{"formula": "gaseous AsH2(OH)", "case": "name: hydroxyarsine", "xc": "ωB97M-V//ωB97X-D3(BJ)", "proportion of As 4p character in the vertically ionised molecular orbital [%]": 62, "proportion of H 1s character in the vertically ionised molecular orbital [%]": 17, "proportion of As 4s character in the vertically ionised molecular orbital [%]": 16, "proportion of O 2p character in the vertically ionised molecular orbital [%]": 4, "root-mean-square radius of the orbital emptied on vertical ionisation [Å]": 1.5}
{"formula": "bare Cu(111)", "case": "reaction [C6H5S]* + HfCp(NMe2)3 → NMe2* + [C6H5S]Hf(C5H5)(NMe2)2 (HfCp(NMe2)3 = (cyclopentadienyl)tris(dimethylamido)hafnium) at a full inhibitor layer of benzenethiol (bound by PhSH → C6H5S* + ½ H2; 5.4 per nm²), 1.48 nm² cell, gas at 10 Pa", "xc": "transition-state theory on rev-vdW-DF2//r²SCAN+rVV10", "remark": "not checked against measurements; a surface atom is drawn up, over an unknown barrier; an inhibitor lifts off the surface, over an unknown barrier; from a constrained structure, not a true saddle; the product can fall back, so it assumes a further step that takes 1 s; with estimated vibrations", "log10(net TOF / s⁻¹) at 150 °C, without competing reactions": -20.3, "log10(net TOF / s⁻¹) at 250 °C, without competing reactions": -16.3, "log10(net TOF / s⁻¹) at 350 °C, without competing reactions": -13.3}
{"formula": "Si(100)-(2×1):H with one H bonded to each Si of every dimer", "case": "band of the rock of CH3 bonded to N (the highest in wavenumber of 3 such; 2 modes per cell) at the reacting site after the step Si-H* + HfCp(NMe2)3 → Si-Hf(C5H5)(NMe2)2* + HNMe2, 1.2 nm² cell", "xc": "r²SCAN+rVV10", "remark": "the product may have lower forms", "harmonic vibrational frequency (intensity-weighted average) [1/cm]": 1277}
{"formula": "low-density a-InGaZnO₄ model with ρ = 4.75 g·cm⁻³", "case": "O atom (bonded to 2 Ga and 1 Zn at 1.85 to 2.22 Å), defect-free, quenched sample 5", "xc": "LAK on r²SCAN geometries", "remark": "such values missed their lab check; a learned potential made the glass", "electric quadrupole coupling constant C_Q of the O-17 nucleus [MHz]": 5.62}
{"formula": "a-SiO₂ with OH coverage of 4.1 nm⁻²", "case": "adsorbed product of the step O-H* + Si(nPr)Cl3 → O-Si(nPr)Cl2* + HCl, coverage 0.69 per nm²", "xc": "r²SCAN on r²SCAN+rVV10 geometries", "remark": "one small patch, and a learned potential made the glass; the surface is metastable, as it has a lower form; the product may have lower forms", "change in vacuum level on adsorption (after minus before) [eV]": 0.06}
{"formula": "CsCl-type ScZn", "xc": "rev-vdW-DF2", "mean atomic volume [Å³ per atom]": 18.4, "lab value": "volume 18.80 Å³/atom (diffraction)"}
{"formula": "amorphous phase of In-Ga-Zn-O with 2:1:1 cation stoichiometry", "case": "Zn atom (bonded to 4 O; 2.71 Å from the defect) at interstitial H (charge -1; as H on metal; nearest metals In at 1.8 Å, Ga at 2.6 Å, Zn at 2.7 Å, Zn at 2.7 Å and In at 2.7 Å)", "xc": "DFT-r2SCAN", "remark": "such values missed their lab check; a learned potential made the glass; usually not the lowest form at this charge; includes a lasting rearrangement of the glass", "⁶⁷Zn quadrupole coupling C_Q (eQV_zz/h) [MHz]": 18.0, "EFG asymmetry parameter η": 0.61}
{"formula": "loss of one Cl atom from adsorbed SiHCl to the Ni(111) surface, leaving SiH* and Cl*", "xc": "rev-vdW-DF2", "silicon-chlorine distance in the activated complex (bond being broken) [Å]": 2.47, "magnitude of the imaginary frequency at the transition state in the rigid-slab approximation [1/cm]": 98, "q_Bader(ads) at the TS [e]": 0.22, "zero-point vibrational energy correction to the forward reaction barrier [eV]": -0.01}
{"formula": "isolated Be⁰–Sb⁰ atom pair", "case": "lowest electronic state found, relative to the separate atoms", "xc": "scalar-relativistic CCSD(T)", "remark": "not checked against measurements", "interatomic potential at 0.9 Å [eV]": 67.09, "interatomic potential at 1 Å [eV]": 44.57, "interatomic potential at 1.1 Å [eV]": 30.39, "interatomic potential at 1.2 Å [eV]": 21.01, "interatomic potential at 1.3 Å [eV]": 14.55, "interatomic potential at 1.4 Å [eV]": 10.01}
{"formula": "the reaction 1/3 Al(C2H5)3(g) + IrCl(CO)3(g) → Ir(s) + 1/3 AlCl3(g) + 1/2 C2H4(g) + 1/2 C2H6(g) + 3 CO(g)", "xc": "ωB97M-V with measured sublimation enthalpies", "remark": "this method missed its lab check", "Δ_rH(298 K) [eV]": 0.09}
{"formula": "intermediate in the aqueous cleavage of the Si-C bond of Si(OH)3-CH3 (a cluster model of a low-k organosilicate) by OH⁻ with N(CH3)4⁺", "case": "3 further explicit waters, etchant at 1 mol/L, its parts already together, associative path; at this point: adduct", "xc": "ωB97M-V/SMD//B3LYP-D4", "Wiberg bond order (WBO) of the silicon–carbon bond to the leaving group": 0.74, "central Si atomic charge (IAO) [e]": 1.77, "q_IAO(leaving C) [e]": -0.92}
{"formula": "Ge(NH₂)₄ → Ge(NH₂)₃ + NH₂ (gas phase)", "xc": "B2GP-PLYP-D3(BJ)//ωB97X-D3(BJ)", "remark": "not checked against measurements", "dissociation energy at 0 K [eV]": 3.76}